DFT results

Crystal & Space group & System & Theory & Result & experimental value \\
\hline
CaCuP & No. 194 & +1.5% biaxial strain in the (0001) plane & r²SCAN & lattice constant a 4.074 Å; lattice constant c 7.819 Å; mass density 3.977 g cm⁻³; average nearest-neighbor distance 2.588 Å; d$_{min}$(Cu–first shell) 2.352 Å; longest center-to-vertex distance in the Cu coordination polyhedron 2.352 Å & unstrained CaCuP (P63/mmc): a = 4.06, c = 7.811 Å (powder XRD) \\
HfGeSi & No. 43 & at 1.5 GPa & PBE & lattice constant a 5.129 Å; lattice constant b 9.023 Å; lattice constant c 8.728 Å; mass density 9.182 g cm⁻³; average nearest-neighbor distance 2.677 Å & - \\